Computed values

We ran MACE-MPA-0 (machine-learned potential) on CNb2Si in #194 and found that its average volume per atom is 14.0 Å^3/atom. When MoSi in #62 is calculated with PBEsol, the average volume per atom is 14.8 Å^3/atom. We ran r2SCAN on AlFeHfIr in #216 and found that its average volume per atom is 14.5 Å^3/atom. We ran r2SCAN on NTiW2 in #129 and found that its average volume per atom is 13.0 Å^3/atom. We ran r2SCAN on GeSiY2 in #38 (superlattice, 1/1 stacking) and found that its average volume per atom is 22.2 Å^3/atom. When Cd3Zn3S2Te4 in Pm is calculated with Stillinger-Weber (force field), the average volume per atom is 27.9 Å^3/atom. We ran PBEsol on GeLi2Lu2Pd2Si in #160 (superlattice, 2/2 stacking) and found that its average volume per atom is 15.8 Å^3/atom. When AgCu6In in P-6m2 is calculated with PET-MAD-S 1.6 (machine-learned potential), the average volume per atom is 13.4 Å^3/atom. When Cd2SSe4Te in #12 (superlattice, 1/1 stacking) is calculated with SevenNet-0 (machine-learned potential), the average volume per atom is 25.8 Å^3/atom. We ran MACE-MPA-0 (machine-learned potential) on B2CoSc in #38 and found that its average volume per atom is 11.6 Å^3/atom. We ran r2SCAN on Ca6GeO2Sn in #123 (superlattice, 1/1 stacking) and found that its average volume per atom is 21.7 Å^3/atom. When 3R-NbS2 is calculated with vdW-DF3-opt1, the average volume per atom is 19.0 Å^3/atom. We ran PET-MAD-S 1.6+D3(BJ) (machine-learned potential) on SrAt2 in P-3m1 and found that its average volume per atom is 46.5 Å^3/atom. When CGe3Si in #44 is calculated with GFN1-xTB (tight binding), the average volume per atom is 18.9 Å^3/atom. We ran HSE06 on 2H delafossite CuGaO2 and found that its average volume per atom is 11.0 Å^3/atom. As measured, CuGaO2 (R-3m) has a volume of 11.32 Å³/atom (diffraction). When YCoFeSiGe in P-4m2 (1 + 1 superlattice) is calculated with LAK, the average volume per atom is 15.5 Å^3/atom. We ran rVV10+SOC on PbPdPtYb in #123 (superlattice, 2/2 stacking) and found that its average volume per atom is 21.1 Å^3/atom. When Pb2SSe in #166 (superlattice, 1/1 stacking) is calculated with HSE06, the average volume per atom is 27.9 Å^3/atom. When Fe3Nb2Pt3 in #47 is calculated with PBEsol, the average volume per atom is 13.7 Å^3/atom. When BaOSrTe in #129 (superlattice, 1/1 stacking) is calculated with GAM, the average volume per atom is 31.5 Å^3/atom. When Hf2S7TeZr2 in #8 is calculated with rev-vdW-DF2, the average volume per atom is 23.4 Å^3/atom. When cubic Laves phase LaAl2 in Fd-3m is calculated with SevenNet-0 (machine-learned potential), the average volume per atom is 22.5 Å^3/atom. We ran PBEsol on La2ZrTiSi2 in P-4m2 and found that its average volume per atom is 22.8 Å^3/atom. We ran r2SCAN+SOC on GeIr2SiTi2 in #187 and found that its average volume per atom is 14.6 Å^3/atom.